A15 Mo3Ga [Pm-3n, #223]; DFT (PBE); cell volume per atom 15.3 Å3/atom [expt.: volume 15.05 Å³/atom (2 K, diffraction)]
Ge2Si3 [Cm, #8], -2% biaxial strain in the (010) plane; DFT (PBEsol); cell volume per atom 20.6 Å3/atom